ordered TiS2Br1.5Cl0.5 (P1) / r²SCAN+D3(BJ) / effective mass of electrons 2.84 m0
Hf2GaO (R3m) / DFT-PBEsol / formation enthalpy -1.38 eV atom⁻¹
NbPd2Zn (Fmmm), cell parameters taken from VPd2Zn / DFT (LDA) / DOS near E_F (about ±0.4 eV) 0.775 states/eV per atom
Al7PAs5Sb (R3m) / DFT-HSE06 / calculated energy gap 1.03 eV
scheelite-type calcium molybdate, (110) biaxial strain, ε = +1% / DFT-r2SCAN / calculated energy gap 3.79 eV [measured: unstrained CaMoO4 (tetragonal scheelite, I41/a): band gap = 3.79 eV (powder, UV-vis diffuse reflectance)]
GaO (Imm2), +1% uniaxial strain along [010], other dimensions held / DFT-PBEsol / low-frequency dielectric constant 8.4
Cd2Zn2SeTe3 (R3m) / DFT-r2SCAN / lowest q = 0 optical phonon frequency ν_opt (minus sign if imaginary) 24.68 cm⁻¹
In2S2Te (Immm) / optB88-vdW (remark: without LO-TO splitting) / highest phonon wavenumber at q = 0 (without LO–TO splitting) 270 cm⁻¹